DFT results

Q: What does MACE-MPA-0 (machine-learned potential) give for Ag4SiGeS6 in P1 (+1% uniaxial strain along [100])?
A: The cell volume per atom is 22.4 Å3/atom.

Q: What does DFT-r2SCAN give for trigonal Fe<sub>2</sub>Pd in P-3m1?
A: The cell volume per atom is 13.3 Å3/atom.

Task: estimate the B3PW91 result for trigonal CaFeTeO<sub>6</sub> in P312 (parallel (FM) spin order).
Answer: highest spin magnetic moment among all atomic sites 1.901 Bohr magnetons

Experimentally, LaMn7O12 (monoclinic quadruple perovskite I2/m, C2/m) at ambient pressure has an ordered moment of 3.86 μB (for Mn, 1.5 K, neutron powder diffraction).
Task: estimate the DFT-r2SCAN result for cubic LaMn<sub>7</sub>O<sub>12</sub> (at 8 gigapascals).
Answer: N(E) within ~0.4 eV of E<sub>F</sub> 0.157 states/eV per atom, spin polarisation of the electronic states near the Fermi level 98.95 % and highest spin magnetic moment among all atomic sites 3.893 Bohr magnetons